## hafnium tritelluride (HfTe₃) (P4/nmm)
PBEsol results
volume: 27.2 Å³ per atom

## Au₃AgIn₅ (I4̄m2)
r2SCAN results
volume: 23.1 Å³ per atom

## Hf₄Rh₄Sb₃As (P4̄3m)
LAK results
volume: 20.6 Å³ per atom

## Bi₃TeS₂ (P3̄m1)
r²SCAN+D3(BJ) results
volume: 30.0 Å³ per atom

## V₂Fe₃Ni₃ (Pmmm)
r2SCAN results
remark: doubtful
volume: 11.5 Å³ per atom

## nitrogen (N) (C2/m)
r²SCAN+D3(BJ) results
remark: doubtful: two programs disagree under rev-vdW-DF2
volume: 19.5 Å³ per atom

## Pd₃Ag₂Sb (Cmmm)
r2SCAN results
volume: 16.8 Å³ per atom

## SrMg₂Pt (Cmcm)
r2SCAN results
volume: 24.9 Å³ per atom

## ordered Mg₀.₅Zn₀.₅S (P3m1)
HSE06 results
volume: 21.3 Å³ per atom

## Li₂PbSnS₂Se₂ (P4̄2₁m)
PET-OMat-S (machine-learned potential) results
volume: 26.1 Å³ per atom

## GaSe (F-43m)
PET-OMat-S (machine-learned potential) results
volume: 29.6 Å³ per atom
experiment: GaSe (P63/mmc): volume = 24.13 Å³/atom (diffraction)

## silver pyrosilicate (Ag₆Si₂O₇) (C2/m)
r2SCAN results
volume: 14.2 Å³ per atom
experiment: volume = 14.11 Å³/atom (diffraction)

## MgLaNi₂Ga₂ (P3̄m1)
LDA results
volume: 17.0 Å³ per atom

## Ca2Pt2GaSn3 (Cm), at 1 GPa
HSE06 results
volume: 21.6 Å³ per atom

## WRhNi₂ (I4/mmm), under biaxial strain of -0.5% in the (100) plane
PBEsol results
volume: 12.3 Å³ per atom

## CdZn₄S₂Se₃ (Imm2), under biaxial strain of -2% in the (100) plane
r2SCAN results
volume: 22.0 Å³ per atom

## PbAg2GeO4 (I222), at 16 GPa
SevenNet-0 (machine-learned potential) results
volume: 13.3 Å³ per atom

## C₃H₅NTe₂ (P1̄), at 2 gigapascals
r²SCAN+D3(BJ) results
volume: 13.1 Å³ per atom

## PbBi2O6 (P-31m), at 7.5 GPa
PBEsol results
volume: 14.6 Å³ per atom

## delafossite ScCuO₂ (R3̄m)
r²SCAN-L results
volume: 12.8 Å³ per atom
experiment: volume = 12.75 Å³/atom (diffraction)

## CaPdO₃ (P6₃/mmc), at 12 gigapascals
PET-MAD-S 1.6 (machine-learned potential) results
volume: 11.4 Å³ per atom

## AgCdHgBSe4 (I-4), +3% uniaxial strain along [100]
PBEsol results
volume: 23.5 Å³ per atom

## CuNbO3 (C2/m), +3% uniaxial strain along [100]
PBEsol results
volume: 14.1 Å³ per atom
experiment: unstrained CuNbO3 (C2/m): volume = 13.54 Å³/atom (diffraction)

## La₂CoLiC (P4/mmm)
r2SCAN results
volume: 21.1 Å³ per atom

## Be2Zn3SSe4 (R3m)
MACE-MPA-0 (machine-learned potential) results
volume: 20.6 Å³ per atom

## CaLiBi (P6₃/mmc)
r²SCAN+SOC results
volume: 26.1 Å³ per atom

## rocksalt tantalum monocarbide (Fm3̄m), under biaxial strain of -0.8% in the (001) plane
MACE-MPA-0 (machine-learned potential) results
volume: 11.0 Å³ per atom
experiment: unstrained TaC (Fm-3m): volume = 11.04 Å³/atom (diffraction)

## zirconium molybdate (ZrMo₂O₈) (P3̄m1)
rev-vdW-DF2 results
volume: 16.2 Å³ per atom
experiment: ZrMo2O8 (C2/c): volume = 13.00 Å³/atom (diffraction)

## NbWPtCu (Pmm2), at 4 gigapascals
r²SCAN+D3(BJ)-ATM results
volume: 14.7 Å³ per atom

## WNb₂S₆ (P6̄m2), at 2 gigapascals
r²SCAN+D3(BJ) results
volume: 18.5 Å³ per atom

## Ga6P2AsSb3 (P3m1)
SevenNet-0 (machine-learned potential) results
volume: 25.6 Å³ per atom

## ZrTi₃Co₂Ni₂Ge₄ (Pm), at 6 gigapascals
PBEsol results
volume: 13.4 Å³ per atom